Computed values

HISS predicts that Cu<sub>3</sub>Ni<sub>2</sub> [Immm, No. 71] ((100) in-plane biaxial strain of -1%) has a volume of 11.9 Å³ per atom.

r2SCAN predicts that ZnPbTe2 [P4/mmm] has a volume of 29.6 Å³ per atom.

PET-OMAD-S+D3(BJ) (machine-learned potential) predicts that AlH<sub>2</sub>Br [C2/m, No. 12] (remark: doubtful: it relaxed to a cell whose proportions differ from the given one's by over 8%) has a volume of 18.1 Å³ per atom.

HSE06 predicts that In<sub>3</sub>Fe<sub>2</sub> [P-3m1, No. 164] ((0001) in-plane biaxial strain of +2%) has a volume of 20.4 Å³ per atom.

HSE06 predicts that C15 LaNi2 [Fd-3m] has a volume of 16.4 Å³ per atom. Experiment gives it a volume of 15.86 Å³/atom (diffraction).

r2SCAN gives InCd<sub>2</sub>SbO<sub>6</sub> [R3, No. 146] (uniaxially strained by +2.25% along [0001]) a volume of 12.7 Å³ per atom.

CHGNet 0.3.0+D3(BJ) (machine-learned potential) gives CS<sub>2</sub> [P4<sub>2</sub>/mnm, No. 136] (remark: doubtful: it relaxed to a cell whose proportions differ from the given one's by over 8%) a volume of 30.2 Å³ per atom.

HSE06 gives Nb<sub>6</sub>PbO<sub>16</sub> [Amm2, No. 38] a volume of 12.9 Å³ per atom.